DFT (r2SCAN) predicts that ZrGe5N8 [I-4] has a volume of 12 Å³/atom.

DFT (r2SCAN) predicts that CoUAs2 [No. 129] has a net moment of 0.6 μB/atom. Measurements on it find a net moment of 0.45 μB/atom (roughly).

DFT-PBEsol gives PdPtTe2Se2 [No. 14] a shear modulus (Hill average) of 31.56 GPa, a Young's modulus (Hill average) of 86.27 GPa, a Poisson's ratio (Hill average) of 0.367, a longitudinal speed of sound in a polycrystal of 4.034 km/s, a transverse speed of sound in a polycrystal of 1.851 km/s and an elastic Debye temperature of 223.4 K.

DFT-PBEsol predicts that Ag substituting for Ni in MnPdNiAu [I-4m2] (1 in 8) has a lattice constant a of 3.855 Å, a lattice constant c of 7.533 Å, a mean distance from the doped site to its 12 nearest neighbours of 2.762 Å and a change in volume per atom of 1.569 %.

hybrid DFT (HSE06) gives Pd4RhTi5 [No. 123] a calculated band gap of 0.0 eV.

DFT (r2SCAN) gives NbMoAs3 [No. 12] a lattice constant a of 13.96 Å, a lattice constant b of 3.303 Å and a lattice constant c of 10.06 Å.

DFT-PBEsol predicts that tin at the aluminum position (Sn_Al) in AlNiLa [No. 14] (1 of 8 replaced) has a substitution energy of -0.5 eV.

DFT (r2SCAN) gives AlZnCuY3Mg3 [No. 174] a density of states within about 0.4 eV of the Fermi level of 0.643 states/eV per atom.